{"compound": "MgCrVO4", "space_group": "Imma, No. 74", "method": "DFT (r2SCAN)", "volume [Å³ per atom]": 10.4}
{"compound": "TiV2N3", "space_group": "P-3m1, No. 164", "method": "DFT (r2SCAN)", "volume [Å³ per atom]": 9.2}
{"compound": "NbIrSi2", "space_group": "Pbam", "method": "DFT (r2SCAN)", "volume [Å³ per atom]": 14.5}
{"compound": "Ni6GaGe2Sb", "space_group": "Pmc2_1, No. 26", "method": "DFT (r2SCAN)", "volume [Å³ per atom]": 13.2}
{"compound": "LaNbO4", "space_group": "C2/c, No. 15", "method": "r2SCAN+rVV10", "volume [Å³ per atom]": 13.7}
{"compound": "Lu2AgGa", "space_group": "Fm-3m, No. 225", "method": "DFT (r2SCAN)", "volume [Å³ per atom]": 21.6}
{"compound": "Y(BF4)3", "space_group": "P6_3/m, No. 176", "method": "DFT (r2SCAN)", "volume [Å³ per atom]": 11.9}
{"compound": "SnGe20Si11", "space_group": "I-42m, No. 121", "method": "DFT (r2SCAN)", "volume [Å³ per atom]": 22.1}
{"compound": "SrRhZn", "space_group": "P4/nmm, No. 129", "method": "r2SCAN+rVV10", "volume [Å³ per atom]": 21.8}
{"compound": "EuSc22HfTe12S24", "space_group": "Pmm2, No. 25", "method": "r2SCANh", "volume [Å³ per atom]": 25.5}
{"compound": "LuCuS2", "space_group": "P3m1", "method": "DFT (r2SCAN)", "volume [Å³ per atom]": 19.4, "expt.": "LuCuS2 (Pnma): volume = 20.06 Å³/atom (diffraction)"}
{"compound": "Ga2(CO3)3", "space_group": "R-3c, No. 167", "method": "hybrid DFT (HSE06)", "volume [Å³ per atom]": 11.3}
{"compound": "(NH4)7Cu(NH3)(IO4)8", "space_group": "P1, No. 1", "method": "HSE06+D3", "volume [Å³ per atom]": 11.4}
{"compound": "Ca3TaSi2B3O14", "space_group": "P321", "method": "DFT (r2SCAN)", "volume [Å³ per atom]": 10.4}
{"compound": "Ag", "space_group": "Cm, No. 8", "system": "spin-unpolarized", "method": "r2SCAN+rVV10", "volume [Å³ per atom]": 17.6, "expt.": "Ag (Fm-3m): volume = 17.06 Å³/atom (diffraction)"}
{"compound": "tetragonal ReSi2", "system": "spin-unpolarized", "method": "DFT (r2SCAN)", "volume [Å³ per atom]": 13.1, "expt.": "ReSi2 (I4/mmm): volume = 12.58 Å³/atom (diffraction)"}